Computed values

formula  space group  functional  average volume per atom [Å3/atom]  measured
NbAl5  P-62c  r²SCAN  16.0  -
Sc6N7  P-3m1  r²SCAN  11.4  -
K4Ga4Ge12Si7  P-43n  r²SCAN  22.2  -
HfAl4C4  P-3m1  r²SCAN  11.7  -
InGa2P3  I-4m2  r²SCAN+rVV10  21.8  -
NdPaO4  I41/amd  r²SCANh  13.6  -
SrSc2Se4  Pnma  r²SCAN+rVV10  24.5  -
RbKSnSi3As6  C2/c  r²SCAN  27.2  -
Cs5RbIn2Bi2As2  C2/m  r²SCAN+rVV10  42.9  -
CoAl4Si  I4/mcm  r²SCAN  14.7  -
Ag6TeO12  R-3  r²SCAN  12.3  -
cubic perovskite strontium metasilicate  -  r²SCAN  9.8  SrSiO3 (C2/c): volume 14.92 Å³/atom (293 K, diffraction)